DFT results

crystal & space group & case & experiment & method & computed E$_{gap}$ [eV] \\
\hline
MoZr$_{3}$Se$_{6}$ & #148 & - & - & HSE06 & 0.00 \\
La3CeCu2O8 & Amm2 & at 2 GPa & - & PBEsol & 0.00 \\
XeC2O4F2 & C2/m & - & - & HSE06+D3(BJ) & 4.85 \\
S & #148 & at 1.5 GPa & S (Fddd) at ambient pressure: band gap = 2.65 eV (direct) & LDA & 1.83 \\
Sn2Pb2SeTe3 & P3m1 & on the lattice of Sn2Hg2SeTe3 & - & r2SCAN+rVV10 & 0.00 \\
HfAl$_{2}$BaO$_{6}$ & #148 & - & - & vdW-DF2 & 3.51 \\
YLuN2 & P-3m1 & -1.2% biaxial strain in the (0001) plane & - & HSE06 & 0.93 \\
C14H14I6Sn & Cc & at 3 GPa & - & LDA & 0.25 \\
ordered GaP$_{0.5}$Sb$_{0.5}$ & #156 & P3m1 order with 38% unlike pairs & - & HSE06 & 0.00 \\
oP10-FeB$_{4}$ & - & +1.5% biaxial strain in the (001) plane & unstrained FeB4 (Pnnm): band gap = 0 eV (a metal, no gap) & r2SCAN+rVV10 & 0.00 \\
Ti3S3Se2Te & P3m1 & - & - & rev-vdW-DF2+SOC & 0.00 \\
ordered PdGe$_{0.5}$Si$_{0.5}$ & #4 & - & - & HSE06 & 0.00 \\
Ag$_{12}$MoCr$_{2}$ & #87 & - & - & LDA & 0.00 \\
Zn$_{5}$NiTi$_{2}$ & #139 & +1% biaxial strain in the (110) plane, other dimensions held & - & HSE06 & 0.00 \\
In$_{2}$Ge$_{2}$O$_{7}$ & #12 & at 9 GPa & In2Ge2O7 (C2/m) at ambient pressure: band gap = 4.43 eV & vdW-DF3-opt2 & 2.34 \\
BaLaNS & Pca21 & - & - & HSE06 & 2.22 \\
CSe$_{2}$ & #136 & - & - & TASK & 3.27 \\
C$_{6}$H$_{8}$O$_{4}$ & #1 & - & - & M06 & 5.63 \\
GaIn$_{3}$PAs$_{3}$ & #8 & +1% biaxial strain in the (001) plane & - & HSE06 & 0.54 \\
ZnCd$_{2}$Mg$_{3}$S$_{6}$ & #156 & - & - & PBEsol & 1.67 \\
Nb$_{2}$LiKS$_{6}$ & #146 & - & - & DD-r2SCANH & 2.04 \\
Ni3AuSn3 & Cm & - & - & HSE06 & 0.00 \\
C$_{16}$H$_{10}$HgN$_{4}$O$_{2}$ & #2 & - & - & TASK & 2.44 \\
MgSiAsP & P1 & P1 order with 58% unlike pairs & - & HSE06 & 1.86 \\